Calculated properties

Compound, Symmetry, Case, measured, Method, Result
ordered Sn₀.₂Ge₀.₄Si₀.₄, "Imm2, No. 44", uniaxial [100] strain of +1.5%, -, DFT (PBEsol), "density of states within about 0.2 eV of the Fermi level 0.042 states/eV per atom; energy relative to the unstrained cell 1.709 meV/atom; uniaxial stress, positive in tension 1.603 GPa"
PtNO₂F₆, "Cmmm, No. 65", at 4 GPa, -, DFT (LDA), density of states within about 0.2 eV of the Fermi level 0.821 states/eV per atom; largest spin moment on one atom 0.000 μB
LuInSn₂ intermetallic, "P4/nmm, No. 129", +4.5% [110]/[001] shear strain, -, hybrid DFT (HSE06), density of states within about 0.2 eV of the Fermi level 0.395 states/eV per atom; energy relative to the unstrained cell 4.309 meV/atom; shear stress 1.036 GPa
LaPdCuZn intermetallic, "R3m, No. 160", (0001)-plane biaxial strain: -1.5%, -, r2SCAN+rVV10, "density of states within about 0.2 eV of the Fermi level 0.581 states/eV per atom; mean Fermi velocity 5.167 10⁵ m/s; energy relative to the unstrained cell 3.805 meV/atom; mean in-plane stress, positive in tension -2.047 GPa"
Mn₃Si (manganese silicide), "Pm3̄m, No. 221", -, "Mn3Si (Heusler type, Fm-3m): ordered moment 0.2 μB (for Mn, Mn II site, approximate)", r2SCAN+rVV10, density of states within about 0.2 eV of the Fermi level 0.835 states/eV per atom; mean Fermi velocity 1.931 10⁵ m/s; spin polarisation near the Fermi level -49.53 %; largest spin moment on one atom 2.473 μB
MgRh₅P (magnesium rhodium phosphide), "P4/mmm, No. 123", constrained to the MgPt₅P lattice, -, DFT (PBEsol), density of states within about 0.2 eV of the Fermi level 1.140 states/eV per atom
Zr₃Ga₃Al₂ intermetallic, "Pmmm, No. 47", "biaxially strained by +1.5% in the (100) plane, cell otherwise fixed", -, r2SCAN-L, "density of states within about 0.2 eV of the Fermi level 0.494 states/eV per atom; energy relative to the unstrained cell 4.363 meV/atom; mean in-plane stress, positive in tension 3.178 GPa"
Pb₂MnWO₆ (lead manganese tungsten oxide), "Fm3̄m, No. 225", -, -, WC, density of states within about 0.2 eV of the Fermi level 0.220 states/eV per atom; spin polarisation near the Fermi level 32.50 %; largest spin moment on one atom 4.159 μB
Co₂LiSi (cobalt lithium silicide), "Fm3̄m, No. 225", -, -, HSEsol, density of states within about 0.2 eV of the Fermi level 0.235 states/eV per atom; mean Fermi velocity 8.591 10⁵ m/s; shear modulus (Hill average) 155.2 GPa; Young's modulus (Hill average) 374.1 GPa; elastic constant C11 404.9 GPa; elastic constant C12 115.0 GPa
TiRuRhAl intermetallic, "F4̄3m, No. 216", "biaxially strained by +2.4% in the (110) plane, cell otherwise fixed", -, DFT (LDA), "density of states within about 0.2 eV of the Fermi level 0.080 states/eV per atom; energy relative to the unstrained cell 25.37 meV/atom; mean in-plane stress, positive in tension 11.95 GPa"
RhCu₇ intermetallic, "Fm3̄m, No. 225", "biaxially strained by +2% in the (001) plane, cell otherwise fixed", -, r2SCAN+rVV10, "density of states within about 0.2 eV of the Fermi level 0.443 states/eV per atom; energy relative to the unstrained cell 10.51 meV/atom; mean in-plane stress, positive in tension 6.856 GPa"
Ni, Fm-3m, "+1.5% uniaxial strain along [111], other dimensions held", "unstrained Ni (Fm-3m): ordered moment 0.62 μB (for Ni, neutron scattering)", TPSS, "density of states within about 0.2 eV of the Fermi level 1.546 states/eV per atom; mean Fermi velocity 2.916 10⁵ m/s; spin polarisation near the Fermi level -78.97 %; largest spin moment on one atom 0.664 μB; energy relative to the unstrained cell 2.515 meV/atom; uniaxial stress, positive in tension 5.953 GPa"
Ti₂WAl₃ intermetallic, "Cmmm, No. 65", -, -, optB88-vdW, density of states within about 0.2 eV of the Fermi level 0.680 states/eV per atom
CoNi₃Al₄ intermetallic, "Pmmm, No. 47", (100)-plane biaxial strain: +2%, -, AM05, density of states within about 0.2 eV of the Fermi level 0.472 states/eV per atom
HfNi₄Zn₂Ge (hafnium nickel zinc germanide), "P4/mmm, No. 123", -, -, PBEsol+SOC, density of states within about 0.2 eV of the Fermi level 0.598 states/eV per atom
GeMnSe₄, "C2/m, No. 12", -, -, r2SCAN+rVV10, density of states within about 0.2 eV of the Fermi level 0.219 states/eV per atom; spin polarisation near the Fermi level 18.15 %; shear modulus (Hill average) 19.17 GPa; Young's modulus (Hill average) 48.94 GPa; largest spin moment on one atom 3.259 μB; Poisson's ratio (Hill average) 0.276